Computed values

crystal & space group & system & functional & remark & computed band gap [eV] & observed \\
\hline
Na2MgZnSTe2 & Cm & - & r²SCAN & - & 2.49 & - \\
SnGaInSrO6 & R3 & - & DD-PBE0 & - & 3.97 & - \\
CSi2 & C2/m & - & r²SCAN & - & 0.00 & - \\
Au & Fm-3m & +3% uniaxial strain parallel to [110] & AM05 & - & 0.00 & unstrained Au (Fm-3m): band gap = 0 eV (a metal, no gap) \\
Mo2YLaN6 & Amm2 & - & HSE & - & 1.67 & - \\
Au2B & P63/mmc & - & GGA-PBEsol & - & 0.00 & - \\
Sr3Sc2O6 & I4/mmm & +1.2% biaxial strain in the (001) plane & r²SCAN+rVV10 & - & 3.04 & - \\
fluorite-type SrCl2 & Fm-3m & - & CAM-B3LYP & - & 9.60 & band gap = 7.5 eV \\
Na2TiTeO6 & R3 & -2.4% biaxial strain in the (0001) plane & PBEsol+DMFT & - & 4.47 & - \\
MoRuV6 & P4/mmm & - & HSE & - & 0.00 & - \\
GaAlAsBi & P3m1 & on the lattice of GaAlAsSb & HISS & - & 0.00 & - \\
Bi4Ir4SeS3 & R3 & - & HSE & - & 1.36 & - \\
LiICl & P1 & - & HISS & - & 3.11 & - \\
Ti4InSiN2 & P-6m2 & - & HSE12s+SOC & - & 0.00 & - \\
famatinite-type Cu3AsSe4 & - & +0.8% uniaxial strain parallel to [001] & HSE & doubtful & 0.39 & unstrained Cu3AsSe4 (I-42m): band gap = 0.88 eV (298 K) \\
H4PbNCl3 & R3 & - & HSE & - & 3.49 & - \\